Simulation summary

We ran LDA on Ta2S5 (space group C2/m) (remark: doubtful: it includes the strain energy of another functional's geometry) and found that its formation energy is -0.7 eV/atom. When Ti2VRh (space group P4/mmm) is calculated with PBEsol, the elastic constant C13 is 126.3 GPa, the elastic constant C33 is 279.4 GPa, the elastic constant C44 is 90.36 GPa, the Poisson's ratio (Hill average) is 0.324, the longitudinal speed of sound in a polycrystal is 6.205 km/s and the transverse speed of sound in a polycrystal is 3.164 km/s. We ran PBEsol on Sc4Au4Sn3Ge (space group P-43m) and found that its transverse speed of sound in a polycrystal is 2.328 km/s and its elastic Debye temperature is 278.3 K. When MgZr2Rh (space group P4mm) (at a pressure of 6 GPa) is calculated with revTPSS, the calculated band gap is 0.0 eV. When hexagonal chromium disilicide (+4.5% uniaxial deformation along [11-20], cell otherwise fixed) is calculated with r2SCAN, the energy relative to the unstrained cell is 29.19 meV/atom and the uniaxial stress, positive in tension is 16.84 GPa. When Co2FeAl (space group P4/mmm) is calculated with PET-OMat-S (machine-learned potential), the bulk modulus is 182 GPa. When K2NaInF6 (space group Fm-3m) is calculated with PBEsol, the volume is 16 Å³/atom. When CdHg3Te4 (space group I-42m) is calculated with HISS, the calculated band gap is 0.6 eV. We ran HSE06 on HgSn2Se2Te (space group P3m1) (on the lattice of PbSn2Se2Te) (remark: doubtful: a control may not isolate what it is meant to, or may not be quite as described) and found that its calculated band gap is 0.4 eV. When NiCoGe2Si2 (space group R3m) is calculated with r2SCAN, the phonon-limited resistivity at 300 K is 9 μΩ cm. We ran r2SCAN on RhIrCu4 (space group P4/mmm) and found that its phonon-limited resistivity at 300 K is 14 μΩ cm. When Au3Sn2In (space group P-6m2) is calculated with HSE06, the formation energy is 0.1 eV/atom. We ran r2SCAN on Cd2Zr3O8 (space group C2/m) and found that its formation energy is -2.9 eV/atom. In the lab, GaCl3 (C2/m) at ambient pressure shows a volume of 29.31 Å³/atom (diffraction). When gallium trichloride (space group R-3) (at a pressure of 3 GPa) is calculated with rVV10, the volume is 21 Å³/atom. We ran r²SCAN+D4 on Ca6S5 (space group C2/m) and found that its calculated band gap is 0.5 eV. We ran r2SCAN on RbScO2 (space group P4/nmm) (remark: without LO-TO splitting) and found that its highest zone-center phonon frequency is 773 cm-1. We ran HSE06 on YSnN2 (space group R-3m) and found that its calculated band gap is 0.0 eV. When Bi3SbO2S4 (space group Cm) is calculated with MACE-MPA-0+D3(BJ) (machine-learned potential), the shear modulus (Hill average) is 17.15 GPa, the Young's modulus (Hill average) is 45.60 GPa, the Poisson's ratio (Hill average) is 0.330, the longitudinal speed of sound in a polycrystal is 3.139 km/s, the transverse speed of sound in a polycrystal is 1.582 km/s and the elastic Debye temperature is 188.4 K. When Al2NP (space group P-4m2) (-2.4% uniaxial strain parallel to [100]) is calculated with PBEsol, the volume is 15 Å³/atom. When Mo2CGe (space group R3m) (at the lattice parameters of V2CGe) is calculated with HSE12, the calculated band gap is 0.0 eV. We ran PBEsol+DMFT on LaTiO (space group P4/nmm) and found that its largest lasting moment of a d shell in the paramagnet is 0.441 μB, its largest instantaneous moment of a d shell is 1.608 μB and its mass enhancement of the quasiparticles is 1.402. We ran PET-OMat-S (machine-learned potential) on Al4PAs2Sb (space group P-4m2) and found that its volume is 24 Å³/atom. We ran HSE06 on Zn7Se3Te4 (space group R3m) and found that its calculated band gap is 1.4 eV. We ran PBEsol+DMFT on MnCN2 (space group R-3m) and found that its largest lasting moment of a d shell in the paramagnet is 4.765 μB and its largest instantaneous moment of a d shell is 4.790 μB. We ran PBEsol on Zr3Sc3Ru2Au4 (space group I4/mmm) and found that its elastic constant C33 is 188.4 GPa, its elastic constant C44 is 52.52 GPa, its Poisson's ratio (Hill average) is 0.362, its longitudinal speed of sound in a polycrystal is 4.407 km/s, its transverse speed of sound in a polycrystal is 2.051 km/s and its elastic Debye temperature is 261.4 K. We ran r2SCAN on CrMoSi3C5 (space group R3m) and found that its lowest optical phonon at the zone centre (negative if imaginary) is 95.15 cm⁻¹. We ran PET-MAD-S 1.6 (machine-learned potential) on AgTeF6 (space group Fm-3m) (+2.4% biaxial strain in the (111) plane, other dimensions held) (remark: without LO-TO splitting) and found that its highest zone-center phonon frequency is 449 cm-1. We ran LDA on TiZn2Si (space group P4/mmm) and found that its lowest optical phonon at the zone centre (negative if imaginary) is 159.0 cm⁻¹. When Co2TaSi2 (space group I4/mmm) is calculated with HSE06, the density of states within about 0.2 eV of the Fermi level is 0.306 states/eV per atom, the shear modulus (Hill average) is 134.7 GPa, the Young's modulus (Hill average) is 340.9 GPa, the elastic constant C11 is 401.8 GPa, the elastic constant C12 is 169.6 GPa and the elastic constant C13 is 152.2 GPa. When CsRbLi2S2 (space group P4mm) is calculated with PET-MAD-S 1.6 (machine-learned potential) (remark: without LO-TO splitting), the highest zone-center phonon frequency is 380 cm-1. We ran SCAN0 on CaC2-type strontium carbide and found that its calculated smallest direct gap is 4.722 eV. We ran PBEsol on AcBr2I (space group Cmcm) and found that its static dielectric constant is 10.